DFT results

According to EV93, CaLa2VO6 (space group R-3) has a net moment of 0.10 μB/atom.
According to TASK, Fe2BiSbO8 (space group Immm) (uniaxially strained by +1.6% along [100]) has a net moment of 0.00 μB/atom.
At the PBEsol level, dicobalt boride (space group C2/m) shows a net moment of 0.58 μB/atom. When Co2B (I4/mcm) is measured, the saturation moment per atom is 0.507 μB (printed per 3d atom).
At the PBEsol+SOC level, CoNi3 (space group R-3m) (+2.4% biaxial strain in the (0001) plane) shows a net moment of 0.90 μB/atom. When unstrained Co0.25Ni0.75 (alloy, Fm-3m) is measured, the saturation moment per atom is 0.89 μB.
At the r2SCAN level, PbRuTeO6 (space group P312) ((0001) plane strained biaxially by +2%) shows a net moment of 0.22 μB/atom.
According to BLYP, the Ir-Co-Ni compound Ir2CoNi (space group C2/m) (ε = +1.5% along [100], all other strain components zero) has a net moment of 0.65 μB/atom.
At the r2SCAN level, the barium chromium niobium oxide Ba2CrNbO6 (space group Fm-3m) (remark: not the ground state) shows a net moment of 0.30 μB/atom.
According to rVV10+SOC, the Ag-Co compound AgCo7 (space group P4/mmm) has a net moment of 1.42 μB/atom.
According to r2SCAN+rVV10, the manganese beryllium zinc oxide MnBeZn2O4 (space group I-42m) has a net moment of 0.62 μB/atom.
According to LDA, the cobalt germanide Co3Ge (space group Pm-3m) has a net moment of 0.76 μB/atom.
At the PBEsol+SOC level, the calcium iron silver oxide Ca2FeAgO6 (space group R-3) (with the lattice vectors of Sr2FeAgO6) shows a net moment of 0.34 μB/atom.
At the EV93 level, Mn2CdHgS3Se (space group Pm) (remark: not the ground state) shows a net moment of 1.25 μB/atom.
According to PBEsol+SOC, L12 CrPd3 (space group Pm-3m) (remark: not the ground state) has a net moment of 0.67 μB/atom.
At the WC level, the Mn-Co-Sn compound Mn2CoSn (space group F-43m) (remark: doubtful: the run may have ended in a false, metastable or unconverged electronic or spin state) shows a net moment of 1.90 μB/atom. When it is measured, the saturation moment per atom is 0.745 μB (polycrystal, 5 K, SQUID).
According to WC, MnRu2Sb (space group Fm-3m) has a net moment of 1.01 μB/atom.
At the HSE06 level, tetrataenite (NiFe) (uniaxially strained by -3% along [100]) shows a net moment of 2.05 μB/atom. As measured, unstrained Fe0.5Ni0.5 (alloy, Fm-3m) has a saturation moment per atom of 1.65 μB (magnetisation).